Task: estimate the rev-vdW-DF2 result for Se₂SnZn (#160) (remark: doubtful).
Answer: c lattice constant 24.04 Å

Q: What does DFT-r2SCAN give for O₆Pb₂SnTi (#123)?
A: The volume is 12.9 Å^3/atom.

Q: What does MEAM (force field) give for Co₂Mn (#164)?
A: The volume is 11.3 Å^3/atom.

Q: What does DFT-PBE give for NiPtSi₂ (#26)?
A: The volume is 13.8 Å^3/atom.

Q: What does SevenNet-0 (machine-learned potential) give for O₈TaTi₃ (#21) (remark: without LO-TO splitting)?
A: The highest phonon wavenumber at q = 0 (without LO–TO splitting) is 730 cm-1.

Task: estimate the DFT-PBEsol result for S₄Se₃Zn₇ (#160) (+1.5% biaxial strain in the (0001) plane, other dimensions held).
Answer: average nearest-neighbor distance ⟨dNN⟩ 2.370 Å, d_min(Se–first shell) 2.429 Å and longest Se bond length in the first coordination shell 2.462 Å

Q: What does DFT-PBE give for CuHgI₄K (#16) (remark: doubtful)?
A: The hole conductivity effective mass (directional harmonic mean) is 1.734 m_e.

Task: estimate the PBE+D3(BJ) result for In₄SSe₃ (#156).
Answer: hole conductivity effective mass (directional harmonic mean) 0.142 m_e, polycrystalline shear modulus in the Voigt-Reuss-Hill approximation 15.28 GPa, Hill-averaged Young's modulus 38.69 GPa, elastic stiffness coefficient c11 65.21 GPa and elastic stiffness coefficient c12 22.79 GPa

Q: What does DFT-PBEsol give for MgTe₃Zn₂ (#8) (+1% uniaxial strain along [100])?
A: The strain-induced change in total energy is 0.461 meV atom⁻¹ and the axial stress under uniaxial loading (tensile positive) is 0.498 GPa.

Task: estimate the MACE-MPA-0 (machine-learned potential) result for GeO₈SiZr₂ (#47).
Answer: volume 11.2 Å^3/atom

Q: What does RPBE give for BaO₆SrTi₂ (#160)?
A: The calculated smallest direct gap is 2.088 eV.
When BaO6SrTi2 (alloy, Pm-3m) is measured, the smallest direct gap is 3.96 eV (film, optical transmittance).

Task: estimate the PBE+D3(BJ) result for cinnabar (HgS) (#154) (-1% biaxial strain in the (0001) plane).
Answer: out-of-plane strain normal to (0001) 0.676 %